First-principles data

r²SCAN gives rhombohedral RuCo (space group R3̄m, #166) (with the lattice vectors of RuIr) a magnetic moment of 1.51 μB/atom.

SevenNet-l3i5 (machine-learned potential) predicts that tetragonal strontium aluminum niobate (space group P4/mmm, #123) has a bulk modulus of 162 GPa.

PW91 gives rock-salt zinc telluride a density of states within about 0.2 eV of the Fermi level of 0.487 states/eV per atom and a mean Fermi velocity of 6.585 10⁵ m/s.

PBEsol gives cubic cuprous oxide (space group Pn3̄m, #224) ((001) plane strained biaxially by +0.75%) a volume of 12.7 Å³/atom. As measured, unstrained Cu2O (Pn-3m) has a volume of 12.96 Å³/atom (diffraction).

PBEsol gives orthorhombic TiIrSi₄ (space group Amm2, #38) a formation energy of -0.38 eV/atom.

PBE gives Ti3VB4 (space group Pm) (+3% biaxial strain in the (001) plane) a lattice constant a of 4.645 Å, a lattice constant b of 3.114 Å, a lattice constant c of 5.930 Å, a density of 4.604 g/cm³, a mean distance to the nearest neighbour of 2.084 Å and a shortest distance from V to its first shell of neighbours of 2.286 Å.

PBEsol gives trigonal ScGe₂SbTe₅ (space group P3m1, #156) a computed band gap of 0.39 eV.

PET-OMat-S (machine-learned potential) gives orthorhombic Mg₂LuB₆ (space group Cmmm, #65) a volume of 10.2 Å³/atom.

GW (G0W0 from PBEsol) gives tetragonal magnesium metagermanate (space group P4mm, #99) a computed band gap of 3.35 eV. When MgGeO3 (Pbca) is measured, the optical gap is 5.68 eV (polycrystal, 295 K, diffuse reflectance).

PBE predicts that hexagonal Ti₂NBr (space group P6̄m2, #187) ((0001) plane strained biaxially by -1%) has a lowest optical phonon at the zone centre (negative if imaginary) of 144.7 cm⁻¹.

PET-OMat-S (machine-learned potential) gives orthorhombic Ti₃Nb₂VN₆ (space group Amm2, #38) ((001) plane strained biaxially by +1.5%) a volume of 10.1 Å³/atom.

LDA gives trigonal Ba₂TiVS₆ (space group P3̄m1, #164) ((112̄0) plane strained biaxially by -1.5%) a volume of 20.2 Å³/atom.

r²SCAN gives NaHSeO4 (space group P21/c) (+1.2% uniaxial strain along [001]) an energy relative to the unstrained cell of 0.119 meV/atom and a uniaxial stress, positive in tension of 0.420 GPa.

r²SCAN predicts that gamma′-Ni3Al (space group Pm-3m) has a density of states within about 0.2 eV of the Fermi level of 0.578 states/eV per atom, a mean Fermi velocity of 3.186 10⁵ m/s, a spin polarisation near the Fermi level of -62.43 % and a largest spin moment on one atom of 0.325 μB. When Ni3Al (Pm-3m) is measured, the ordered moment is 0.075 μB (cubic Cu3Au type (L1_2), for Ni, magnetisation).

WC predicts that Y2O3 (space group R-3c) has a volume of 14.4 Å³/atom. Measurements on Y2O3 (Ia-3) find a volume of 14.89 Å³/atom (diffraction).

GW (G0W0 from PBE) gives trigonal beryllium chloride (space group P3̄m1, #164) ([11̄00] axis strained uniaxially by -0.8%) a computed smallest direct gap of 8.534 eV.

r²SCAN predicts that cubic tantalum (space group Im3̄m, #229) has a density of states within about 0.2 eV of the Fermi level of 1.260 states/eV per atom and a mean Fermi velocity of 6.192 10⁵ m/s.

PBEsol predicts that tetragonal Sr₂RuBiO₆ (space group P4/mmm, #123) has a volume of 13.9 Å³/atom.

PBE gives Pd3Fe (space group Pm-3m) (on the lattice of Co3Fe) a magnetic moment of 0.98 μB/atom. Measurements on unstrained Pd3Fe (Cu3Au type, Pm-3m) find a saturation moment per atom of 1.09 μB (0 K, ordered state).

PET-OMAD-S (machine-learned potential) gives rhombohedral PbGe₃ (space group R3m, #160) an elastic constant C44 of 15.93 GPa, a Poisson's ratio (Hill average) of 0.327, a longitudinal speed of sound in a polycrystal of 3.341 km/s, a transverse speed of sound in a polycrystal of 1.695 km/s and an elastic Debye temperature of 188.1 K.

LDA gives TiPtNi2Si4 (space group Pm) (at 10 GPa) a lattice constant a of 5.574 Å, a lattice constant b of 2.880 Å, a lattice constant c of 6.243 Å, a density of 7.832 g/cm³, a mean distance to the nearest neighbour of 2.335 Å and a shortest distance from Pt to its first shell of neighbours of 2.425 Å.

PBE predicts that LiBaBiTeO6 (space group F-43m) (remark: without LO-TO splitting) has a highest zone-center phonon of 693 cm-1.

SevenNet-l3i5 (machine-learned potential) gives trigonal VCrRu₂N₄ (space group P3m1, #156) (remark: doubtful: it relaxed to a cell whose proportions differ from the given one's by over 8%) a lowest optical phonon at the zone centre (negative if imaginary) of -70.29 cm⁻¹.

MACE-MPA-0 (machine-learned potential) gives TaWCo6 (space group P-6m2) (+2% biaxial strain in the (10-10) plane, other dimensions held) an energy relative to the unstrained cell of 16.01 meV/atom and a mean in-plane stress, positive in tension of 10.21 GPa.

PBEsol gives tetragonal Co₂RuPd₂Si₅ (space group P4mm, #99) a formation energy of -0.46 eV/atom.

PBE+D3(BJ) predicts that trigonal tellurium ((112̄0) plane strained biaxially by +0.75%) has a lattice constant a of 4.323 Å, a lattice constant c of 6.006 Å, a density of 6.584 g/cm³, a mean distance to the nearest neighbour of 2.931 Å, a shortest distance from Te to its first shell of neighbours of 2.930 Å and a longest distance from Te to its first shell of neighbours of 2.933 Å. In the lab, unstrained Te (A8, P3121) shows a = 4.456, c = 5.927 Å (298 K). In the lab, unstrained Te (hexagonal (trigonal symmetry), P3121) shows a density of 6.24 g/cm³ (298 K).

revPBE gives a sheet of Ga2TeSe (+2% biaxial strain in its plane) a lowest optical phonon at the zone centre (negative if imaginary) of 44.70 cm⁻¹.

rev-vdW-DF2 gives trigonal WMoSe₂Te₂ (space group P3m1, #156) (+2% biaxial strain in (0001), no Poisson relaxation) a hole mass (harmonic mean over directions) of 0.974 m_e and a mean in-plane stress, positive in tension of 3.455 GPa.

LDA gives Ni4GeSi3 (space group R3) a formation energy of -0.34 eV/atom.

r²SCAN+D3(BJ) gives rhombohedral PbCdSSe (space group R3m, #160) (at a pressure of 4 GPa) an electron effective mass of 0.22 m_e.

PBEsol gives Cs2HgO2 (space group I4/mmm) (remark: doubtful: it includes the strain energy of another functional's geometry) a formation energy of -1.06 eV/atom.

rev-vdW-DF2 predicts that hexagonal MoTaTe₄ (space group P6̄m2, #187) ((0001) plane strained biaxially by +2%) has a strain normal to the (0001) plane of -1.314 %.